{"formula": "MoAl15Bi8As8", "sg": "C2", "xc": "r²SCAN+rVV10", "elastic shear modulus [GPa]": 30, "modulus of elasticity in tension [GPa]": 76}
{"formula": "ferroelectric LiNbO3", "sg": "R3c", "xc": "G0W0@r²SCAN (with r²SCAN's spin-orbit coupling added)", "theoretical smallest direct gap from G0W0 with spin-orbit coupling [eV]": 5.45, "theoretical energy difference between the lowest direct and fundamental quasiparticle gaps (G₀W₀ including spin–orbit coupling) [eV]": 0.11}
{"formula": "Pb2Pa2O7", "sg": "P1", "xc": "HSE", "theoretical min. direct gap [eV]": 3.13}
{"formula": "Cd4Te3Se", "sg": "Pmm2", "xc": "r²SCAN+rVV10", "mean atomic volume [Å³ per atom]": 33.0}
{"formula": "La2SnAs", "sg": "Cmcm", "xc": "r²SCAN", "mean atomic volume [Å³ per atom]": 31.2}
{"formula": "Ti4Ni2As3", "sg": "Amm2", "xc": "r²SCAN", "elastic shear modulus [GPa]": 83, "modulus of elasticity in tension [GPa]": 212}
{"formula": "Mg2ZnTe3", "sg": "Cc", "xc": "SCAN", "magnetization M [Bohr magnetons per atom]": 0.00}
{"formula": "SnGeO4", "sg": "P21/c", "xc": "r²SCAN", "elastic shear modulus [GPa]": 118, "modulus of elasticity in tension [GPa]": 302}
{"formula": "La2WO6", "sg": "Pmn21", "case": "chlorine-for-oxygen substitution (Cl_{O})", "xc": "the study of a defect in HSE06 (in r²SCAN's lattice)", "depth of the defect donor level from the conduction band edge (HSE06 hybrid functional) [eV]": 0.90, "HSE06 energy separation between the deepest defect level and the nearest band edge [eV]": 0.90}
{"formula": "beta-ZnMoO4", "xc": "DD-r²SCANH with spin-orbit coupling", "offset of the lowest direct gap above the band gap computed with DD-r²SCANH [eV]": 0.02}
{"formula": "LiGaPo2", "sg": "I-42d", "xc": "r²SCAN", "B0 [GPa]": 26}
{"formula": "YbAuSn", "sg": "P-6m2", "xc": "r²SCAN+rVV10", "B0 [GPa]": 78}
{"formula": "TiTaAl6(101)", "sg": "P4/mmm", "xc": "r²SCAN", "E_vac − EF [eV]": 4.35}
{"formula": "Nb3B4(017)", "sg": "Immm", "xc": "r²SCAN", "E_vac − EF [eV]": 4.05, "expt.": "Nb3B4 (Immm): work function 3.89 eV (298 K)"}
{"formula": "VRh2Be", "sg": "Fm-3m", "xc": "r²SCAN", "site magnetic moment (max.) [μB]": 0.60, "saturation magnetization [T]": 0.21, "unsigned degree of spin polarisation at EF [%]": 77, "ferromagnetic stabilization energy relative to the lowest competing magnetic order [meV per magnetic atom]": 21}
{"formula": "Mg2InTaO6", "sg": "R3", "case": "neutral Ta vacancy", "xc": "r²SCAN", "change in net magnetic moment per vacancy [μB]": 1}
{"formula": "Bi3SbO7", "sg": "P-1", "xc": "r²SCAN", "mean atomic volume [Å³ per atom]": 15.0, "expt.": "volume 14.88 Å³/atom (diffraction)"}
{"formula": "BiNiVO5", "sg": "P-1", "xc": "r²SCAN+U", "formation enthalpy [eV atom⁻¹]": -1.85}
{"formula": "zinc blende BePo", "xc": "r²SCAN", "mean atomic volume [Å³ per atom]": 25.4}
{"formula": "AgAsS2", "sg": "R-3", "xc": "r²SCAN", "magnetization M [Bohr magnetons per atom]": 0.00}
{"formula": "LiDyO2", "sg": "Pnma", "xc": "r²SCAN", "theoretical density [g/cc]": 6.76, "energy relative to competing phases [meV/atom]": -11}
{"formula": "Cu2MgSiSe3S", "sg": "Cm", "xc": "r²SCAN", "B0 [GPa]": 70}
{"formula": "Ti3W2Re3", "sg": "Immm", "xc": "r²SCAN", "elastic shear modulus [GPa]": 121, "modulus of elasticity in tension [GPa]": 312}
{"formula": "AgCd2AlTe4", "sg": "I-4", "case": "elements: metals", "xc": "r²SCAN+rVV10", "E_form of the lowest-energy stoichiometric antisite pair [eV]": 0.16}
{"formula": "NaMgP", "sg": "P4/nmm", "xc": "r²SCAN", "elastic shear modulus [GPa]": 25, "modulus of elasticity in tension [GPa]": 62}
{"formula": "Lu6In5BO18", "sg": "Cm", "xc": "r²SCANh", "magnetization M [Bohr magnetons per atom]": 0.00}
{"formula": "Cu2ZnIn2S5", "sg": "C2221", "xc": "DD-RSH-CAM with spin-orbit coupling", "theoretical bandgap difference (lowest direct − fundamental, DD-RSH-CAM) [eV]": 0.00}
{"formula": "CaV2O6", "sg": "C2/m", "xc": "GW (G0W0@r²SCAN)", "theoretical bandgap energy [eV]": 5.14}
{"formula": "Cu2ZnSnS4", "sg": "I-4", "xc": "r²SCAN+rVV10", "formation enthalpy [eV atom⁻¹]": -0.57, "expt.": "formation enthalpy -468 kJ/mol, or -0.606 eV per atom (at 298 K, by reaction calorimetry from simple sulphides)"}
{"formula": "Cu8Ga7IrO16", "sg": "P1", "xc": "r²SCAN", "formation enthalpy [eV atom⁻¹]": -1.20}
{"formula": "Cu27Se20", "sg": "P-4", "xc": "r²SCAN+rVV10", "elastic shear modulus [GPa]": 19, "modulus of elasticity in tension [GPa]": 54}
{"formula": "PtGe2Si21O48", "sg": "C2", "case": "(011) surface", "xc": "r²SCAN", "surface energy per unit area [J m-2]": 1.21}